First-principles data

- scheelite-type scandium vanadate (I41/a): r2SCANh formation energy -3.13 eV/atom
- Gd2W4O15 (P21/c): r2SCAN+U formation energy -2.64 eV/atom
- YAu3Ga2 (Pnma): r²SCAN formation energy -0.57 eV/atom
- YTiSbO6 (P312): r²SCAN formation energy -2.84 eV/atom
- Na2S4O6·2H2O (C2): r2SCAN+rVV10 formation energy -1.32 eV/atom [measured: Na2S4O6(H2O)2 (phase not stated): formation enthalpy -550 kcal/mol, or -1.325 eV/atom (298 K)]
- Mn5Os3 (Amm2), no spin: r²SCAN formation energy 0.29 eV/atom
- LaCdTl (P63/mmc): r²SCAN formation energy -0.46 eV/atom
- Ba3Mo2O8 (C2): r2SCAN+U formation energy -2.65 eV/atom
- CrCl2F (C2/m): r2SCAN+rVV10 formation energy -2.04 eV/atom
- TaMo2 (I4/mmm): r²SCAN formation energy -0.18 eV/atom
- Cs6InAs3 (P21/m): r2SCAN+rVV10 formation energy -0.61 eV/atom
- Zr3MoN4 (Pm-3m): r²SCAN formation energy -1.50 eV/atom
- LaZnSn (P63/mmc): r²SCAN formation energy -0.77 eV/atom
- NdNiO3 (Pnma): r²SCAN formation energy -2.45 eV/atom
- (BrOF2)(AsF6) (Pna21): r2SCAN+rVV10 formation energy -1.61 eV/atom
- spinel Y2MgS4 (Fd-3m): r2SCAN+rVV10 formation energy -2.19 eV/atom
- Ti2PbC MAX phase: r²SCAN formation energy -0.68 eV/atom
- PaCF (C2/m): r²SCAN formation energy -2.00 eV/atom
- GaSiO3 (P21): r²SCAN formation energy -2.41 eV/atom
- zinc-blende CdS (F-43m), no spin: r²SCAN formation energy -0.81 eV/atom [measured: CdS (F-43m): formation enthalpy -148 kJ/mol, or -0.765 eV per atom (give or take 0.022, at 298 K, by oxide melt solution calorimetry)]
- Nb2Ni3Ge (P63/mmc): r²SCAN formation energy -0.38 eV/atom
- rock-salt CaO (Fm-3m): r²SCAN formation energy -3.22 eV/atom [measured: formation enthalpy -151.9 kcal/mol (rock-salt, 298 K)]
- Ca2As3 (P2/c): r²SCAN formation energy -1.04 eV/atom
- BeCdSn2As4 (I-4): r²SCAN formation energy -0.20 eV/atom